Computed values

| formula | space group | experiment | theory | volume [Å³ per atom] |
|---|---|---|---|---|
| TaN | No. 63 | TaN (P6/mmm): volume 11.28 Å³/atom (diffraction) | DFT (PBEsol) | 10.6 |